Calculated properties

[PBE] chromium cobalt silicide (CrCo₄Si₂) in Pnma: volume = 10.9 Å³/atom
[HSE06] Li₈GeO₆ in R3̄: computed band gap = 6.02 eV
[LDA] intermetallic Mg₂AuAg in Fm3̄m, +3% biaxial strain parallel to (111), zero out-of-plane strain: density of states within about 0.2 eV of the Fermi level = 0.273 states/eV per atom, mean Fermi velocity = 12.57 10⁵ m/s, mean in-plane stress, positive in tension = 5.688 GPa
[PBE] SC16 GaAs: shear modulus (Hill average) = 39.37 GPa, Young's modulus (Hill average) = 96.73 GPa, elastic constant C11 = 109.9 GPa, elastic constant C12 = 34.16 GPa, elastic constant C44 = 40.41 GPa, Poisson's ratio (Hill average) = 0.229; vs lab value: GaAs (F-43m): shear modulus 46.6 GPa, Young's modulus 117 GPa, Poisson's ratio 0.23
[PBEsol] argutite (GeO₂), -1.5% [001] uniaxial strain: volume = 9.4 Å³/atom; vs lab value: unstrained GeO2 (P42/mnm): volume 9.23 Å³/atom (diffraction)
[PBEsol] magnesium cadmium zinc oxide (Mg₃CdZn₂O₆) in Cm: formation energy = -1.99 eV/atom
[PBE] bismuth ruthenium iron oxide (Bi₂RuFeO₆) in Cm: density of states within about 0.2 eV of the Fermi level = 0.535 states/eV per atom, spin polarisation near the Fermi level = -71.76 %, largest spin moment on one atom = 3.743 μB
[PBE] Ni2Ge in P63/mmc, at 5 GPa: lattice constant a = 3.997 Å, lattice constant c = 5.040 Å, density = 9.052 g/cm³, mean distance to the nearest neighbour = 2.378 Å, shortest distance from Ge to its first shell of neighbours = 2.307 Å, longest distance from Ge to its first shell of neighbours = 2.629 Å; vs lab value: Ni2Ge (B8_1, P63/mmc) at ambient pressure: a = 3.934, c = 5.056 Å
[optB88-vdW] SnTiAs₂Se₂ in Imm2, keeping the TiSnAs₂Te₂ lattice: density of states within about 0.2 eV of the Fermi level = 0.785 states/eV per atom
[MACE-MPA-0 (machine-learned potential)] yttrium scandium indium nitride (YSc₄InN₆) in Amm2, (001) in-plane biaxial strain of +2.4%: energy relative to the unstrained cell = 9.131 meV/atom, mean in-plane stress, positive in tension = 4.112 GPa
[PBE] platinum palladium ruthenium silicide (Pt₂PdRuSi₄) in Pm: volume = 14.9 Å³/atom
[PBE] intermetallic CoCuAl₂ in R3m: density = 5.444 g/cm³, mean distance to the nearest neighbour = 2.499 Å, lattice constant a = 2.748 Å, lattice constant c = 24.69 Å, mean distance from the Co site to its 12 nearest neighbours = 2.620 Å